SevenNet-l3i5 (machine-learned potential) run on orthorhombic PtMoSi (space group Cmmm, orthorhombic) (remark: doubtful: it relaxed to a cell whose proportions differ from the given one's by over 8%) finished: lowest zone-center optical phonon frequency (negative if imaginary) = 41.07 cm^-1
PET-OMat-S (machine-learned potential) run on tetragonal BaO2 finished: elastic tensor component C44 = 25.65 GPa, Poisson's ratio (Voigt–Reuss–Hill average) = 0.281, speed of sound (longitudinal, polycrystalline) = 4.523 km/s, shear sound speed (polycrystalline) = 2.495 km/s, Debye temperature from elastic wave velocities = 320.2 K
r2SCAN+D3(BJ) run on triclinic C12H16Cl4N2O6Pt (space group P-1, triclinic), at 4 GPa finished: longest center-to-vertex distance in the C coordination polyhedron = 1.477 Å, volume strain εV = -14.81 %
EAM (force field) run on orthorhombic Ni14CoFe (space group Amm2, orthorhombic) finished: G_VRH = 73.91 GPa, modulus of elasticity (Hill average) = 192.7 GPa, Poisson's ratio (Voigt–Reuss–Hill average) = 0.304, speed of sound (longitudinal, polycrystalline) = 5.445 km/s, shear sound speed (polycrystalline) = 2.891 km/s, Debye temperature from elastic wave velocities = 432.6 K
LDA run on orthorhombic ordered K2LiAl0.5Ga0.5P2 (space group I222, orthorhombic), +1.5% biaxial strain in the (001) plane finished: CBM effective mass = 0.61 mₑ
OFR2 run on orthorhombic NiTiSi finished: electronic density of states near the Fermi level (within about 0.4 eV) = 0.521 states/eV per atom
Tersoff (force field) run on monoclinic SiO2 (space group Cc, monoclinic), +1.5% biaxial strain in the (001) plane finished: average volume per atom = 16.1 A^3/atom; vs measured: unstrained SiO2 (Cc): volume 14.65 Å³/atom (diffraction)
GFN1-xTB (tight binding) run on anti-rutile Ti2N, -4.5% uniaxial strain along [001] finished: elastic strain energy = 18.50 meV per atom, axial stress under uniaxial loading (tensile positive) = -11.21 GPa
PET-OMat-S (machine-learned potential) run on tetragonal In5AgNi3 (space group I-4m2, tetragonal) finished: incompressibility = 76 GPa
GW (G₀W₀@PBE) run on trigonal Pb3STe2 (space group P3m1, trigonal) finished: calculated bandgap = 1.12 eV
HSE12 run on tetragonal WZr8 (space group I4/mmm, tetragonal), +1% biaxial strain in the (001) plane finished: calculated bandgap = 0.00 eV
LDA run on hexagonal Co6NiGe (space group P-6m2, hexagonal) finished: elastic tensor component C13 = 157.1 GPa, elastic tensor component C33 = 442.1 GPa, elastic tensor component C44 = 85.41 GPa, largest on-site spin moment = 1.351 Bohr magnetons, E_MCA (positive: easy axis, negative: easy plane) = -0.001 meV per atom, K_MCA (> 0 for an easy axis) = -0.019 MJ/m³